Computed values

Ta<sub>3</sub>Ru<sub>4</sub>Cu in Pmmm, #47
functional: hybrid DFT (HSE06)
average volume per atom: 15.0 Å³/atom

LaGa<sub>6</sub>Al in P4/mmm, #123
functional: DFT (r2SCAN)
average volume per atom: 20.0 Å³/atom

Rb2NaInI4 in P2/m, +1.5% biaxial strain in the (100) plane
functional: DFT-PBEsol
average volume per atom: 42.8 Å³/atom

Ag<sub>3</sub>Al in P-6m2, #187
functional: rSCAN
average volume per atom: 16.8 Å³/atom

Cs<sub>3</sub>AuBr<sub>2</sub> in I4/mmm, #139
functional: DFT (r2SCAN)
average volume per atom: 48.7 Å³/atom

Ga<sub>2</sub>AlBAs<sub>4</sub> in R3m, #160
functional: GFN1-xTB (tight binding)
average volume per atom: 20.7 Å³/atom

YInSe<sub>2</sub> in R-3m, #166
functional: DFT (r2SCAN)
average volume per atom: 28.6 Å³/atom

vacancy-ordered double perovskite Rb<sub>2</sub>TiCl<sub>6</sub>
functional: r2SCAN+D3(BJ)
average volume per atom: 26.8 Å³/atom
measured: volume = 27.13 Å³/atom (diffraction)

Ti<sub>3</sub>Cu<sub>4</sub> in I4/mmm, #139, [001] axis strained uniaxially by -1%
functional: HISS
average volume per atom: 13.7 Å³/atom
measured: unstrained Ti3Cu4 (I4/mmm): volume = 13.86 Å³/atom (diffraction)

ZrAlZn in I4mm
functional: DFT (r2SCAN)
average volume per atom: 17.4 Å³/atom

ordered Mo<sub>0.5</sub>W<sub>0.5</sub>V<sub>2</sub> in F-43m, #216
functional: HISS
average volume per atom: 13.7 Å³/atom

Sr<sub>3</sub>Y<sub>2</sub>O<sub>6</sub> in I4/mmm, #139
functional: DFT (r2SCAN)
average volume per atom: 17.1 Å³/atom